GaBAs2 (space group R3m) by PBE → volume 18.7 Å³ per atom
LaAlGe (space group I4₁md), under biaxial strain of +3.6% in the (001) plane by revPBE → volume 25.5 Å³ per atom [measured: unstrained LaAlGe (I41md): volume 23.23 Å³/atom (diffraction)]
B2 IrAl (space group Pm-3m) by MACE-MPA-0 (machine-learned potential) → volume 13.6 Å³ per atom
ordered Ba₀.₅Sr₀.₅Pd₂As₂ (space group Cmmm) by PBEsol → volume 20.0 Å³ per atom
1T-PdTe₂, under uniaxial strain of -4.5% in the [112̄0] direction by WC → volume 24.3 Å³ per atom [measured: unstrained PdTe2 (P-3m1): volume 23.90 Å³/atom (113 K, diffraction)]
Li₂PtCl₆ (space group Fm3̄m) by PET-OMat-S (machine-learned potential) → volume 24.5 Å³ per atom
AlBN₂ (space group R3m), under biaxial strain of -2% in the (112̄0) plane by PET-OMAD-S (machine-learned potential) → volume 8.0 Å³ per atom
NaHF2 (space group R-3m) by PBEsol → volume 12.1 Å³ per atom [measured: volume 11.98 Å³/atom (diffraction)]
cubic CdTe, under uniaxial strain of -1% in the [111] direction by Stillinger-Weber (force field) → volume 34.3 Å³ per atom [measured: unstrained CdTe (F-43m): volume 34.01 Å³/atom (diffraction)]
rock-salt SrTe (space group Fm-3m) by PET-OMat-S (machine-learned potential) → volume 38.0 Å³ per atom
kotulskite (PdTe) (space group P63/mmc) by PBE → volume 22.0 Å³ per atom [measured: volume 21.17 Å³/atom (diffraction)]
PdNiSn₂ (space group P3̄m1) by PET-OMat-S (machine-learned potential) → volume 19.1 Å³ per atom
LaAl2Ge2 (space group P-3m1) by AM05 → volume 22.0 Å³ per atom [measured: volume 22.43 Å³/atom (diffraction)]
zincblende SiC, under uniaxial strain of +2% in the [110] direction by LDA → volume 10.2 Å³ per atom [measured: unstrained SiC (F-43m): volume 10.35 Å³/atom (diffraction)]
GaAl₂As₃ (space group P3m1) by PET-OMat-S+D3(BJ) (machine-learned potential) → volume 22.8 Å³ per atom
AlB2-type NbB2 (space group P6/mmm) by r2SCAN → volume 9.3 Å³ per atom
zincblende ZnSe, under biaxial strain of -0.8% in the (001) plane by SevenNet-0 (machine-learned potential) → volume 23.5 Å³ per atom [measured: unstrained ZnSe (F-43m): volume 22.76 Å³/atom (diffraction)]
L12 LuAl₃ by PBEsol → volume 17.8 Å³ per atom
Al (space group Fmmm) by PBE → volume 18.6 Å³ per atom [measured: Al (Fm-3m): volume 16.41 Å³/atom (diffraction)]
β-Sn (space group I41/amd) by PBE → volume 28.2 Å³ per atom [measured: volume 27.06 Å³/atom (298 K, diffraction)]
2H-SnS₂, under biaxial strain of -0.5% in the (0001) plane by PBE+D3 → volume 23.2 Å³ per atom
VWSi (space group F4̄3m) by r2SCAN → volume 17.0 Å³ per atom
beta-cristobalite SiO₂ (space group I4̄2d), under biaxial strain of +0.75% in the (001) plane by non-SCC DFTB (tight binding) → volume 14.2 Å³ per atom [measured: unstrained SiO2 (P3221): volume 12.57 Å³/atom (diffraction)]
CdAs₂O₆ (space group P3̄1m), external pressure of 6 GPa by PBEsol → volume 10.8 Å³ per atom [measured: CdAs2O6 (P-31m) at ambient pressure: volume 10.91 Å³/atom (293 K, diffraction)]